How well do first-principles methods describe Ba7Ru4O15Cl2 (R-3m)?

Volume
- measured: 17.79 Å³/atom (diffraction)
- calculated, DFT (r2SCAN): 18.04 Å³/atom